* Al<sub>2</sub>NP (P3m1, No. 156), ε<sub>biax</sub> = +1% in the (0001) plane: vdW-DF2 calculated band-gap energy 0.22 eV
* GaAlAsSb (Pmc2<sub>1</sub>, No. 26): LDA calculated band-gap energy 0.24 eV
* NaCaLuH<sub>6</sub> (P-6, No. 174), pressure: 2.5 GPa: HSE06 calculated band-gap energy 4.24 eV
* BaInAs (P3m1, No. 156), constrained to the BaInSb lattice: HSE06 calculated band-gap energy 1.02 eV
* TiAl (Pm-3m, No. 221), constrained to the FeAl lattice: HSEsol calculated band-gap energy 0.00 eV [experiment: unstrained TiAl (phase not stated): band gap = 0 eV (metallic, no gap)]
* Ga3NAs2 (P3m1), +1.2% biaxial strain in the (10-10) plane: PBEsol calculated band-gap energy 0.00 eV
* GaAl<sub>4</sub>N<sub>5</sub> (Imm2, No. 44): HSE06 calculated band-gap energy 4.40 eV
* Sr<sub>2</sub>CaMoO<sub>6</sub> (C2/m, No. 12): HSE06 calculated band-gap energy 3.76 eV [experiment: Sr2CaMoO6 (P21/c): optical gap = 2.7 eV (at room temperature, from the onset of optical absorption)]
* La6SbAs3Se2 (C2): HSE06 calculated band-gap energy 0.00 eV
* brownmillerite Sr<sub>2</sub>In<sub>2</sub>O<sub>5</sub>, (100) biaxial strain, ε<sub>∥</sub> = +2.4%, ε<sub>⊥</sub> = 0: DD-PBE0 calculated band-gap energy 2.99 eV
* InGa3NP2As (Pmm2), +3% biaxial strain in the (001) plane: PBEsol (remark: doubtful: the gap is so narrow that the bands may be crossed or inverted) calculated band-gap energy 0.06 eV
* chalcopyrite ZnGeSb<sub>2</sub>: PBEsol calculated band-gap energy 0.00 eV
* Sc<sub>2</sub>S<sub>3</sub> (Immm, No. 71): MS2 calculated band-gap energy 1.51 eV [experiment: Sc2S3 (Fddd): band gap = 2.53 eV (powder, diffuse reflection spectroscopy)]
* Y3C2 (C2/m): LDA calculated band-gap energy 0.00 eV
* LaScOs (P4/nmm, No. 129): MS-B86bl calculated band-gap energy 0.00 eV
* Y<sub>2</sub>AgGe (Amm2, No. 38), constrained to the Y<sub>2</sub>AgSi lattice: PBEsol calculated band-gap energy 0.00 eV